Calculated properties

crystal, symmetry, case, measured, theory, remark, result
Li2ClF, "P4/mmm, no. 123", "(1 1 0) slab, 21.2 Å thick", -, DFT (LDA), -, surface energy -0.21 J/m²
Y2TaNbO8, "P1, no. 1", -, -, r2SCAN+D3(BJ)-ATM, -, formation energy -3.45 eV per atom
InAlGa2Sb4, "Pmm2, no. 25", "Si(Al) defect, 1/4 substitution", -, PET-OMat-S (machine-learned potential), -, substitution energy 0.97 eV
Bi4Te3Se3, -, "neutral Te-on-Se antisite (3-fold site) in a sheet, 20-atom cell", -, RPBE+D3, doubtful, ionization potential 5.56 eV
CuAl3, "P-3m1, no. 164", "(10-10) slab, 7.2 Å thick", -, DFT-PBE, doubtful: it includes the strain energy of another functional's geometry, surface energy 0.64 J/m²
alpha-Ti, P63/mmc, "(0001) surface, 13.9 Å film", work function = 4.45 eV ((0001) face), DFT-PBE, -, work function 4.39 eV
NaPt3B, "P6/mmm, no. 191", "Se(B) defect, doped with 16.7% selenium", -, rev-vdW-DF2, -, density of states within about 0.4 eV of the Fermi level 0.301 states/eV per atom
TaW, "Imma, no. 74", "(0 1 0) slab, 9.1 Å thick", -, DFT-PBE, -, density of states within about 0.2 eV of the Fermi level 0.787 states/eV per atom
BaSrHfSnO6, "I-4, no. 82", -, -, LAK, doubtful, hole mass (harmonic mean over directions) 1.473 m_e
ordered Hf0.5Ti0.5S2, "Pc, no. 7", "P(S) defect (site 4 of 4), 1/16 substitution", -, DFT-PBEsol, "doubtful: the moment doesn't fit the electron count, so bands are partly filled on this k-mesh", net spin moment of the cell 0.741 μB; largest spin moment on one atom 0.129 μB
Si2SnGeO8, "Cmm2, no. 35", "neutral V(Si) defect (site 2 of 2), supercell size: 24 atoms", -, DFT-PBEsol, "doubtful: the moment doesn't fit the electron count, so bands are partly filled on this k-mesh", net spin moment of the cell 3.876 μB; largest spin moment on one atom 0.473 μB
lanthanum orthoantimonate (LaSbO4), "Pbcn, no. 60", "(0 0 1) slab, 7.7 Å thick", -, DFT-PBEsol, -, surface energy 1.16 J/m²